{"compound": "PtAu", "space_group": "P4/mmm", "method": "PET-OMAD-S (machine-learned potential)", "arithmetic mean of the Voigt and Reuss shear moduli [GPa]": 34.14, "Hill-averaged Young's modulus [GPa]": 97.35, "largest normal-mode wavenumber at the simulation cell's Brillouin-zone center [cm-1]": 176.2, "enthalpy of mixing ΔH_mix with respect to pure Fm3̄m platinum and Fm3̄m gold [meV/atom]": 72.85, "ν_VRH": 0.426, "longitudinal wave speed c_L in a polycrystal [km s⁻¹]": 3.586}
{"compound": "B2 HfRu", "space_group": "Pm-3m", "method": "PET-OMAD-S (machine-learned potential)", "arithmetic mean of the Voigt and Reuss shear moduli [GPa]": 98.31, "Hill-averaged Young's modulus [GPa]": 252.8, "C11 [GPa]": 373.6, "C12 [GPa]": 107.9, "C44 [GPa]": 80.24, "ν_VRH": 0.286}
{"compound": "Y3Mg2Tl", "space_group": "P-3m1", "method": "PET-OMAD-S (machine-learned potential)", "arithmetic mean of the Voigt and Reuss shear moduli [GPa]": 20.22, "Hill-averaged Young's modulus [GPa]": 52.98, "largest normal-mode wavenumber at the simulation cell's Brillouin-zone center [cm-1]": 221.8, "mixing enthalpy with respect to Pm3̄m YTl and Pm3̄m YMg [meV/atom]": -25.66, "ν_VRH": 0.310, "longitudinal wave speed c_L in a polycrystal [km s⁻¹]": 3.658}
{"compound": "stishovite (SiO2)", "space_group": "P42/mnm", "system": "-1% uniaxial strain along [100]", "method": "PBEsol", "arithmetic mean of the Voigt and Reuss shear moduli [GPa]": 216.3, "Hill-averaged Young's modulus [GPa]": 523.7, "energy relative to the unstrained structure [meV/atom]": 0.838, "uniaxial tensile stress (negative in compression) [GPa]": -3.110, "ν_VRH": 0.211, "lab value": "unstrained SiO2 (P42/mnm): Poisson's ratio = 0.217 (single crystal, Hill average of measured single-crystal constants); unstrained SiO2 (stishovite, P42/mnm): shear modulus = 220 GPa, Young's modulus = 536.2 GPa"}
{"compound": "InAl2NAs2", "space_group": "I-4m2", "method": "PET-OMAD-S (machine-learned potential)", "arithmetic mean of the Voigt and Reuss shear moduli [GPa]": 34.50, "Hill-averaged Young's modulus [GPa]": 91.42, "C11 [GPa]": 145.7, "C12 [GPa]": 62.69, "C13 [GPa]": 71.59, "C33 [GPa]": 95.02}
{"compound": "MgCdZnTe3", "space_group": "P3m1", "method": "PET-OMAD-S (machine-learned potential)", "arithmetic mean of the Voigt and Reuss shear moduli [GPa]": 14.65, "Hill-averaged Young's modulus [GPa]": 39.15, "C11 [GPa]": 62.96, "C12 [GPa]": 30.26, "C13 [GPa]": 25.76, "C33 [GPa]": 69.59}
{"compound": "inverse perovskite Sr₃PbO", "method": "PBEsol", "arithmetic mean of the Voigt and Reuss shear moduli [GPa]": 37.27, "Hill-averaged Young's modulus [GPa]": 88.27, "C11 [GPa]": 90.90, "C12 [GPa]": 24.40, "C44 [GPa]": 40.22, "ν_VRH": 0.184}
{"compound": "B2 LiMg", "space_group": "Pm3̄m", "method": "PET-OMAD-S (machine-learned potential)", "arithmetic mean of the Voigt and Reuss shear moduli [GPa]": 15.37, "Hill-averaged Young's modulus [GPa]": 38.32, "C11 [GPa]": 33.46, "C12 [GPa]": 21.09, "C44 [GPa]": 27.78, "ν_VRH": 0.247}
{"compound": "γ-CuTi-type TiAg", "method": "PET-OMAD-S (machine-learned potential)", "arithmetic mean of the Voigt and Reuss shear moduli [GPa]": 32.35, "Hill-averaged Young's modulus [GPa]": 88.48, "C11 [GPa]": 188.1, "C12 [GPa]": 48.06, "C13 [GPa]": 91.25, "C33 [GPa]": 165.0}
{"compound": "ZrInN₂", "space_group": "P4/mmm", "method": "PET-OMAD-S (machine-learned potential)", "arithmetic mean of the Voigt and Reuss shear moduli [GPa]": 90.72, "Hill-averaged Young's modulus [GPa]": 235.2, "largest normal-mode wavenumber at the simulation cell's Brillouin-zone center [cm-1]": 490.0, "mixing enthalpy with respect to Fm3̄m ZrN and Fm3̄m InN [meV/atom]": 169.1, "ν_VRH": 0.297, "longitudinal wave speed c_L in a polycrystal [km s⁻¹]": 6.330}
{"compound": "B2NAs", "space_group": "P-4m2", "system": "+2% biaxial strain in the (001) plane", "method": "PBEsol", "arithmetic mean of the Voigt and Reuss shear moduli [GPa]": 160.4, "Hill-averaged Young's modulus [GPa]": 372.2, "C11 [GPa]": 388.8, "C12 [GPa]": 41.47, "C13 [GPa]": 96.50, "C33 [GPa]": 402.7}
{"compound": "In₂NP", "space_group": "P4̄m2", "method": "PBEsol", "arithmetic mean of the Voigt and Reuss shear moduli [GPa]": 35.50, "Hill-averaged Young's modulus [GPa]": 94.26, "C11 [GPa]": 151.9, "C12 [GPa]": 49.81, "C13 [GPa]": 75.24, "C33 [GPa]": 117.4}
{"compound": "rock-salt BaS", "space_group": "Fm3̄m", "method": "PBE", "arithmetic mean of the Voigt and Reuss shear moduli [GPa]": 24.48, "Hill-averaged Young's modulus [GPa]": 61.47, "C11 [GPa]": 90.40, "C12 [GPa]": 17.62, "C44 [GPa]": 18.69}
{"compound": "Os", "space_group": "P63/mmc", "method": "PET-OMAD-S (machine-learned potential)", "arithmetic mean of the Voigt and Reuss shear moduli [GPa]": 238.3, "Hill-averaged Young's modulus [GPa]": 592.3, "C11 [GPa]": 709.8, "C12 [GPa]": 232.8, "C13 [GPa]": 191.1, "C33 [GPa]": 808.1, "lab value": "shear modulus = 275.2 GPa (single crystal, Hill average of measured single-crystal constants), Young's modulus = 675.2 GPa (single crystal, Hill average of measured single-crystal constants), C11 = 749.5 GPa (single crystal, 300 K), C12 = 229.9 GPa (single crystal, 300 K), C13 = 217.8 GPa (single crystal, 300 K), C33 = 819.9 GPa (single crystal, 300 K)"}
{"compound": "ordered Cs₀.₇₅Na₀.₂₅Cl", "space_group": "Pm3̄m", "method": "PBEsol", "arithmetic mean of the Voigt and Reuss shear moduli [GPa]": 7.25, "Hill-averaged Young's modulus [GPa]": 18.87, "largest normal-mode wavenumber at the simulation cell's Brillouin-zone center [cm-1]": 133.4, "ν_VRH": 0.302, "longitudinal wave speed c_L in a polycrystal [km s⁻¹]": 2.879, "transverse wave speed c_T in a polycrystalline solid [km s⁻¹]": 1.534}
{"compound": "B2 W₀.₅Mo₀.₅", "space_group": "Pm3̄m", "method": "PET-OMAD-S (machine-learned potential)", "arithmetic mean of the Voigt and Reuss shear moduli [GPa]": 107.7, "Hill-averaged Young's modulus [GPa]": 286.2, "C11 [GPa]": 440.8, "C12 [GPa]": 198.1, "C44 [GPa]": 99.39, "ν_VRH": 0.329}